Simulation summary

1. Ba2SrSn3O9 in P4/mmm, #123, -1.5% (001) biaxial strain: PBEsol calculated band-gap energy 1.2 eV
2. YLaSi2O7 in C2: PBEsol calculated band-gap energy 4.7 eV
3. ordered PdSi0.25Ge0.75 in I4mm, #107, -1.6% strain applied along the [100] axis: PBE calculated band-gap energy 0.0 eV
4. lanthanum oxytelluride in I4/mmm, #139, +2% (001) biaxial strain: HSE06 calculated band-gap energy 2.8 eV
5. BST50 in P4/mmm, #123, +1.2% (100) biaxial strain: GLLB-SC calculated band-gap energy 3.8 eV; vs experiment: Ba0.5Sr0.5TiO3 (alloy, Pm-3m): optical gap 3.2 eV (film, spin-coated at 8000 rpm on Si(100), annealed 850 C, reflectance Tauc plot)
6. SnSSe in P3m1, #156, +1.6% (0001) biaxial strain: r2SCANh calculated band-gap energy 1.2 eV; vs experiment: SnSSe (alloy, P-3m1): band gap 1.59 eV (nanostructure, diffuse reflectance)
7. HfZrCrN3 in P3m1, #156: PBEsol calculated band-gap energy 0.0 eV
8. LuTlPI in R3m, #160, -1.2% (0001) biaxial strain: HSE06@PBE calculated band-gap energy 2.2 eV
9. Sb4S3Se3 in Pmc21, +1.2% uniaxial strain along [001]: HSE06@PBE (remark: doubtful: the step to a band edge, which was taken from another method's bands, may not hold here) calculated band-gap energy 1.3 eV; vs experiment: Sb4S3Se3 (alloy, Pnma): band gap 1.33 eV (nanostructure, optical absorption)
10. BiSbSe3 in Cm, #8: HSE06+D3(BJ) (remark: doubtful: the step to a band edge, which was taken from another method's bands, may not hold here) calculated band-gap energy 0.6 eV
11. NbTaTi2Si4 in Pmmm: r2SCAN calculated band-gap energy 0.0 eV
12. ordered Ga0.5Al0.5As in Pmc2_1, #26: HSE06 calculated band-gap energy 1.8 eV
13. SnGeSi2O8 in C2, #5, -2.4% (100) biaxial strain: PBE calculated band-gap energy 3.3 eV
14. wurtzite cadmium sulphide in P6_3mc, #186, -2.4% (0001) biaxial strain: revTPSS calculated band-gap energy 1.2 eV; vs experiment: unstrained CdS (P63mc): band gap 2.42 eV (bulk)
15. ilmenite-type MgSnO3 in R-3: r2SCAN calculated band-gap energy 3.7 eV; vs experiment: MgSnO3 (phase not stated): optical gap 3.38 eV (film, direct allowed, spray-deposited from 1:1 Mg:Sn solution, annealed at 500 C, Tauc plot)
16. Cd2Ta3 in P4/mbm: PBE calculated band-gap energy 0.0 eV